P-doped ZnTe (10^16.9 cm⁻³) grown at 1000 °C with an anion share of 0.3 | VASP (PBEsol with hybrid band edges) | common logarithm of the number of holes per cubic centimeter: 17.27 | decimal logarithm of the compensation charge density in cm⁻³: 14.77
LaRh3Si2 (Imma, No. 74) | r2SCAN+rVV10 | computed energy band gap: 0.0 eV [measured: band gap = 0 eV (a metal, no gap)]
lautite (CuAsS) | HSE06 | computed energy band gap: 0.6 eV
BiMn2O6 (P-31m, No. 162) | r²SCAN | maximum magnetic moment on an individual atom: 2.38 Bohr magnetons | saturation magnetic polarisation J_s: 0.61 T | modulus of the electron spin polarization P(E_F): 26 % | energy of the lowest non-ferromagnetic order relative to the ferromagnetic state: 36 meV per magnetic atom